Calculated properties

formula; space group; case; experiment; method; remark; highest-frequency Γ mode without LO–TO splitting [cm^-1]
BaSnP2O8; P-3m1; -; -; PET-OMat-S (machine-learned potential); without LO-TO splitting; 1137
ZrCoAs; No. 216; -; -; MACE-MPA-0 (machine-learned potential); without LO-TO splitting; 244
TaSbO5; No. 6; -4.5% equibiaxial strain in (001); -; DFT-PBEsol; "doubtful; without LO-TO splitting"; 959
GaAlNSb; No. 26; -; -; PET-OMat-S (machine-learned potential); without LO-TO splitting; 647
In2GaP3; I-4m2; -3% biaxial strain in the (110) plane; -; DFT-PBEsol; without LO-TO splitting; 349
InGaCdO4; No. 160; -; -; DFT-PBEsol; without LO-TO splitting; 602
Lu2SbBi; No. 166; -; -; PET-OMat-S (machine-learned potential); without LO-TO splitting; 126
Mg2CdZnSe4; Pm; +1% uniaxial strain along [100]; -; DFT-PBE; without LO-TO splitting; 278
MgCd2Ca2HgO6; No. 8; -; -; SevenNet-l3i5 (machine-learned potential); without LO-TO splitting; 483
Rb2PtI6; Fm-3m; +1.5% biaxial strain in the (001) plane; -; PET-MAD-S 1.6+D3(BJ) (machine-learned potential); without LO-TO splitting; 186
Mn3Ga; Pm-3n; -; -; MACE-MPA-0 (machine-learned potential); "not the ground state; without LO-TO splitting"; 240
ordered Hf0.25Ti0.75S2; No. 8; -; -; SevenNet-l3i5 (machine-learned potential); without LO-TO splitting; 428
Zn2InAlO5; P63/mmc; +1% biaxial strain in the (0001) plane; -; DFT-PBEsol; without LO-TO splitting; 726
CsZn2Al2; No. 139; -; -; PET-OMat-S (machine-learned potential); without LO-TO splitting; 207
FeSi2; P4/mmm; -; -; DFT-PBE; without LO-TO splitting; 540
RbCdSb; P4/nmm; -; -; optB88-vdW; without LO-TO splitting; 135
Au3Cu3Sn5Bi; No. 156; -; -; PET-OMAD-S (machine-learned potential); without LO-TO splitting; 220
rutile ZnF2; -; +2.4% equibiaxial strain in (001); unstrained ZnF2 (rutile, P42/mnm): highest zone-centre phonon = 522 cm⁻¹ (B2g Raman); DFT-PBE; without LO-TO splitting; 461
LaAl6; Pm-3m; -; -; DFT (LDA); without LO-TO splitting; 599
Rb2NiTe2; No. 71; uniaxial strain ε = -1% along [010]; -; MACE-MPA-0 (machine-learned potential); without LO-TO splitting; 223
CaBSiN; No. 129; -; -; PET-OMAD-S (machine-learned potential); without LO-TO splitting; 1199
2H-WSe2; No. 194; -; highest zone-centre phonon = 310 cm⁻¹ (resonant Raman scattering); optB88-vdW; without LO-TO splitting; 290
CuCd; No. 221; +1.5% equibiaxial strain in (001); -; DFT-r2SCAN; without LO-TO splitting; 163
MgCd2SSe2; Imm2; -1.2% biaxial strain in the (001) plane; -; DFT-PBE; without LO-TO splitting; 318
WMnO4; No. 65; -; WMnO4 (P2/c): highest zone-centre phonon = 885 cm⁻¹ (Raman scattering); SevenNet-0 (machine-learned potential); without LO-TO splitting; 729
NaCl-type LaP; -; -; -; MS2; without LO-TO splitting; 156
NbC; P63/mmc; -; -; MACE-MPA-0 (machine-learned potential); without LO-TO splitting; 506
La2ScAlO6; P4/mmm; -; -; SevenNet-0 (machine-learned potential); without LO-TO splitting; 726
Hg4Sn2S4TeSe; No. 38; -; -; PET-OMAD-S (machine-learned potential); without LO-TO splitting; 233
In4AlN2As3; No. 5; -; -; DFT-PBEsol; without LO-TO splitting; 624
TiSi; Cmmm; +1.6% uniaxial strain along [001]; -; DFT (LDA); without LO-TO splitting; 358
CdIn2SnO6; P-6m2; -; -; SevenNet-l3i5 (machine-learned potential); without LO-TO splitting; 640